Calculated properties

With vdW-DF-cx, we obtain for delafossite palladium cobalt oxide (#166) a lattice constant a of 2.819 Å and a length of lattice vector c of 17.720 Å. In experiments on CoPdO2 (R-3m), a = 2.831, c = 17.746 Å (delafossite 3R, hexagonal setting, powder X-ray diffraction). Calculations on LiBO2 (P21/c) with vdW-DF3-opt2 yield a lattice constant a of 5.863 Å, a lattice parameter b of 4.375 Å, a length of lattice vector c of 6.348 Å and a β angle of 115.90 degrees. In experiments on it, a = 5.853, b = 4.346 Å (monoclinic, infinite BO2 chains, single crystal, P2_1/c setting, single-crystal XRD, on the paper's own axes). Calculations on monoclinic hafnium dioxide (#14) (r²SCAN-relaxed geometry) with QSGW with the vertex yield a calculated band gap of 6.93 eV. In experiments on it, the band gap is 5.8 eV (monoclinic). Calculations on LiIn (Fd-3m) with HSEsol yield a heat of formation of -0.35 eV/atom. Calculations on PbB4O7 (Pmn21) with vdW-DF-cx yield a V/N of 8.6 Å^3/atom. As measured, PbB4O7 (Pmn21) has a volume of 8.58 Å³/atom (293 K, diffraction). Calculations on CuCrO2 (R-3m) with MS2 (remark: in its own antiferromagnetic order) yield a net spin moment of 0.00 μB per atom. With vdW-DF-cx, we obtain for FeSO4 (Pnma) a heat of formation of -1.25 eV/atom. In experiments on FeSO4 (phase not stated), the formation enthalpy is -928.4 kJ/mol (298 K). With r²SCAN+D4, we obtain for manganese dibromide (#164) a lattice constant a of 3.842 Å and a length of lattice vector c of 6.312 Å. In the lab, it shows a = 3.869 Å (CdI2 type). With r²SCAN+D4, we obtain for delta-TaN (Fm-3m) a heat of formation of -1.03 eV/atom. In experiments on TaN (phase not stated), the formation enthalpy is -58.2 kcal/mol (298 K). Calculations on sylvanite AgAuTe₄ with revPBE+D3 (remark: the same as without the splitting, since it is a metal in revPBE+D3) yield a highest zone-center phonon frequency with LO-TO splitting of 172 cm-1. Calculations on Ba2V2Te2O11 (P21/m) with r2SCAN yield a cohesive energy E_coh of 5.23 eV/atom. With PBEsol, we obtain for dolomite (calcium magnesium dicarbonate) an aggregate shear modulus of 45.2 GPa, an E (polycrystalline average) of 117 GPa, an isotropic transverse contraction ratio of 0.295, an elastic modulus C11 of 202 GPa, an elastic modulus C12 of 70.1 GPa and an elastic modulus C13 of 60.4 GPa. Measurements on it find a shear modulus of 45.7 GPa (295 K, Voigt-Reuss-Hill average of measured elastic constants), a Young's modulus of 116.6 GPa (dolomite), a Poisson's ratio of 0.3 (dolomite, isotropic polycrystalline average), a C11 of 204.1 GPa (Brillouin scattering), a C12 of 71 GPa (ultrasonic) and a C13 of 57.4 GPa (ultrasonic). Calculations on montebrasite (LiAl(PO₄)(OH)) with PBE0 yield a calculated minimum direct energy gap of 8.73 eV. With HSE06, we obtain for Ba₃Sr₂Ti₅O₁₅ (#12) an ε_inf of 5.30. Calculations on distorted rutile molybdenum(IV) oxide with r²SCAN+D3 yield a heat of formation of -2.12 eV/atom. Experiment gives MoO2 (P21/c) a formation enthalpy of -588 kJ/mol, or -2.03 eV/atom (298 K). With OFR2, we obtain for C15 HfCo₂ a net spin moment of 0.50 μB per atom. Calculations on monoclinic nickel tungsten oxide (lattice parameters and atomic positions from r2SCAN+U) with G0W0@HSE06 with spin-orbit coupling yield a calculated band gap of 4.56 eV. Measurements on it find an optical gap of 3.0 eV (from a Tauc plot that assumes an indirect gap, at room temperature, by optical absorption, on a platelet of compacted powder). With r²SCAN+rVV10, we obtain for zincblende magnesium monosulfide a heat of formation of -1.64 eV/atom. Experiment gives MgS (niningerite, Fm-3m) a formation enthalpy of -345.7 kJ/mol (298.15 K). With MS2, we obtain for B1 baria a TO(Γ) frequency of 62.4 cm-1. In the lab, it shows a zone-centre TO phonon of 132 cm⁻¹ (cubic). Calculations on PbVO₃Cl (#62) with PBE0 yield a heat of formation of -1.96 eV/atom. Calculations on β-HfB₂O₅ with HSE06+D3 yield a V/N of 8.3 Å^3/atom. Calculations on CsLu7Se11 (Cmce) with HSE06 yield a heat of formation of -2.03 eV/atom. Calculations on K₃Ta₂AsS₁₁ (#9) with r²SCAN+rVV10 yield a cohesive energy E_coh of 4.30 eV/atom. With r²SCAN0, we obtain for Tm₂CdS₄ (#227) (r²SCAN-relaxed geometry) (remark: 4f levels left out) a calculated minimum direct energy gap of 3.11 eV. Experimentally, it has a band gap of 2.4 eV (spinel).